| Crystal | Space group | System | Functional | Remark | Cell volume per atom [Å³/atom] | lab value |
|---|---|---|---|---|---|---|
| NbMo2ZrN4 | P4/mmm | - | DFT-r2SCAN | - | 10.7 | - |
| HfBa2S4 | I4/mmm | - | DFT-PBEsol | - | 26.6 | - |
| MgSbS2Br | C2/m | - | mBEEF | - | 24.6 | - |
| Li3As | Fm-3m | - | PBEsol0 | - | 13.8 | Li3As (P63/mmc): volume = 16.27 Å³/atom (diffraction) |
| Al2NP | P3m1 | -0.8% isotropic strain within the (11-20) plane | GAM | - | 14.9 | - |
| H3SBr | R3m | - | r2SCAN+D3(BJ) | doubtful: it relaxed to a cell whose proportions differ from the given one's by over 8% | 15.0 | - |
| TiSc4O8 | C2/m | - | DFT-HSE06 | - | 12.2 | - |
| Zn3HgMg2S6 | P3m1 | - | r2SCAN+rVV10 | - | 21.3 | - |
| InTlSe2 | R3m | - | DFT (LDA) | - | 24.7 | InTlSe2 (I4/mcm): volume = 27.77 Å³/atom (diffraction) |
| Ba2GeSe4 | P21/m | - | DFT-HSE06 | - | 31.7 | volume = 30.72 Å³/atom (diffraction) |
| Ba3Ti2SnO9 | P-3m1 | - | rigid-ion Morse (force field) | - | 13.2 | - |
| SrLu2O4 | Fd-3m | - | SOGGA | - | 15.6 | - |
| AuBiS2 | R-3m | +1.5% biaxial strain in the (0001) plane | DFT-HSE06 | - | 29.3 | - |
| ordered Ga0.5Al0.5Te0.5S0.5 | P3m1 | - | rVV10 | - | 26.8 | - |
| ordered MgHf0.5Zr0.5Pt2 | P4/mmm | - | PET-MAD-S 1.6 (machine-learned potential) | - | 17.2 | - |
| WCr3V8 | C2/m | - | DFT-PBEsol | - | 12.7 | - |
| Ir7Ti | Fm-3m | +2% isotropic strain within the (001) plane | OFR2 | - | 14.5 | - |
| CuNiLaCa | Amm2 | [001] axis strained uniaxially by -3% | HSEsol | - | 22.6 | - |
| SnTiCaO5 | C2/c | - | DFT-PBEsol | - | 13.2 | - |
| Al2Pt3Ca | P6/mmm | - | optB86b-vdW | - | 17.7 | - |
| SrCeHg2 | P4/mmm | - | DFT-r2SCAN | - | 29.7 | - |
| Ru2Mo3Cr | R-3m | +1.2% isotropic strain within the (11-20) plane | vdW-DF2 | - | 16.2 | - |
| LiNa2BrI2 | Cmcm | - | DFT-PBEsol | - | 28.4 | - |
| CaCuO2 | P4/mmm | -1.5% uniaxial strain along [110] | DFT-r2SCAN | - | 11.5 | - |
| LiAlS2 | P63/mmc | - | mBEEF | - | 19.2 | - |
| ordered Cd0.25Zn0.75Te | P-4m2 | - | DFT (LDA) | - | 29.3 | - |
| CaPtSiGe2 | I4mm | - | SCAN+rVV10 | - | 18.5 | - |
| ordered Mg0.5Zn0.5S | I-42d | - | DFT-PBEsol | - | 20.8 | - |
| MoWSi2C4 | P3m1 | - | DFT-PBEsol | - | 11.4 | - |
| Pb3GaHf2 | P-4m2 | under 3 GPa | DFT-r2SCAN | - | 23.1 | - |
| Al3PtTaTi | Amm2 | - | DFT-r2SCAN | - | 15.6 | - |
| Y3SiC | Pm-3m | - | DFT (LDA) | - | 21.0 | - |